Simulation summary

- NaSbSTe [Pmm2, no. 25]: r2SCAN+D3(BJ)-ATM electronic density of states near the Fermi level (within about 0.4 eV) 0.173 states/eV per atom
- dichromium phosphide [I41/amd, no. 141]: PET-OMat-S (machine-learned potential) formation energy from the elements 0.22 eV/atom
- Pb3ZrSn2O9 [Cmm2, no. 35]: PBE formation energy from the elements -1.74 eV/atom
- RbPdIn [F-43m], at 1.5 GPa: MS2 electronic density of states near the Fermi level (within about 0.2 eV) 0.525 states/eV per atom, ⟨vF⟩ 4.500 10⁵ m/s
- HgMnS2 [Cm, no. 8]: MACE-MPA-0 (machine-learned potential) atomic volume 24.7 A^3/atom
- ZrSe2 [Fm-3m]: PBEsol formation energy from the elements -1.05 eV/atom
- SnGeSi2O8 [C2]: PBE a-axis length 7.273 Å, unit-cell edge length b 7.255 Å, c-axis length 7.353 Å, ρ_calc 3.214 g/cm^3, nearest-neighbor distance averaged over all atoms 1.683 Å, conventional-cell β 90.04 deg
- TiSiC2 [P3m1, no. 156]: LDA reciprocal of the direction-averaged inverse hole effective mass 1.528 m₀
- anatase-type ZrO2 [I41/amd], -1% biaxial strain in the (001) plane: r2SCAN calculated lowest direct bandgap 4.815 eV [expt.: unstrained ZrO2 (monoclinic, P21/c): smallest direct gap 5.3 eV (electron energy loss spectroscopy)]
- ordered Ba0.5Sr0.5FCl [Imma, no. 74], uniaxially strained by -1% along [010]: PBE+D3(BJ) electron effective mass m* 0.56 m₀
- WIr [Pm-3m, no. 221]: LDA+SOC electronic density of states near the Fermi level (within about 0.2 eV) 1.618 states/eV per atom, ⟨vF⟩ 3.988 10⁵ m/s
- Y2Sc3N5 [R-3m]: PBE a-axis length 3.309 Å, c-axis length 40.49 Å, ρ_calc 4.965 g/cm^3, nearest-neighbor distance averaged over all atoms 2.330 Å, min. N–1NN distance 2.301 Å, maximum distance from N to its first-shell neighbors 2.397 Å
- wurtzite boron phosphide: HSE06 calculated lowest direct bandgap 3.640 eV [expt.: BP (F-43m): smallest direct gap 4.25 eV (film, photo- and electroreflectance)]
- TiMo2N3 [P-3m1, no. 164]: BLYP (remark: doubtful: it includes the strain energy of another functional's geometry) formation energy from the elements -0.91 eV/atom
- cubic perovskite cesium calcium chloride [Pm-3m, no. 221], +3% (110) biaxial strain, out-of-plane dimension fixed: PBE lowest optical phonon frequency at Γ (imaginary shown as negative) 26.40 cm^-1
- PtAu7 [Fm-3m, no. 225]: EAM (force field) longitudinal wave speed cL in a polycrystal 3.238 km/s, S-wave velocity of the polycrystalline material 1.205 km/s, elastic Debye temperature θD 159.2 K
- Pb2NbSnO6 [I4mm, no. 107]: SevenNet-0 (machine-learned potential) (remark: doubtful: it relaxed to a cell whose proportions differ from the given one's by over 8%; without LO-TO splitting) highest optical phonon frequency at Γ 750 cm^-1
- Cd3Be3S5Se [P3m1, no. 156]: r2SCAN calculated lowest direct bandgap 2.186 eV
- aluminum tantalate [I41md, no. 109]: LAK (remark: doubtful: it includes the strain energy of another functional's geometry) total energy with respect to the Pbcn structure 45.86 meV per atom
- ScBiTi2O6 [R3, no. 146]: PBE electronic density of states near the Fermi level (within about 0.2 eV) 0.430 states/eV per atom, spin polarization P close to the Fermi level 93.39 %, maximum atom-resolved spin moment 0.857 μ_B
- YSc4N5 [R-3m]: MACE-MPA-0+D3(BJ) (machine-learned potential) lowest optical phonon frequency at Γ (imaginary shown as negative) 118.2 cm^-1
- AuCu3V4O12 [R-3]: PBE+U a-axis length 10.46 Å, c-axis length 6.409 Å
- CrSi3P3 [P21, no. 4]: PBE a-axis length 6.152 Å, unit-cell edge length b 5.928 Å, c-axis length 13.28 Å, conventional-cell β 90.00 deg
- ordered Mg0.25Zn0.75O [I-42m, no. 121], -1.5% (001) biaxial strain: PBE a-axis length 4.551 Å, c-axis length 9.437 Å, ρ_calc 4.832 g/cm^3, nearest-neighbor distance averaged over all atoms 1.986 Å, min. Zn–1NN distance 2.001 Å, maximum distance from Zn to its first-shell neighbors 2.001 Å
- ordered NbGa0.75Al0.25 [Pmmm, no. 47]: MACE-MPA-0 (machine-learned potential) atomic volume 16.7 A^3/atom
- TiVW2N2 [C222, no. 21]: r2SCAN calculated energy band gap 0.00 eV
- ZnSnN2 [R3m]: PBEsol atomic volume 13.5 A^3/atom
- Ba2TiSnO6 [Pmm2, no. 25], uniaxially strained by +1.6% along [001]: PBE electron effective mass m* 0.37 m₀
- zinc-blende cadmium sulphide, -1.5% (110) biaxial strain: GW (G0W0 from PBE) calculated energy band gap 1.91 eV [expt.: unstrained CdS (sphalerite, F-43m): band gap 2.4 eV]
- hexagonal WC [P-6m2], at 10 GPa: MACE-MPA-0 (machine-learned potential) atomic volume 10.0 A^3/atom [expt.: WC (P-6m2) at ambient pressure: volume 10.32 Å³/atom (diffraction)]
- Ti4C3 [R-3m, no. 166]: RPBE electronic density of states near the Fermi level (within about 0.2 eV) 0.777 states/eV per atom
- ordered Sn0.5Ge0.5 [R-3m, no. 166], uniaxially strained by +2.25% along [11-20], zero transverse strain: PBE+rVV10L electronic density of states near the Fermi level (within about 0.2 eV) 0.071 states/eV per atom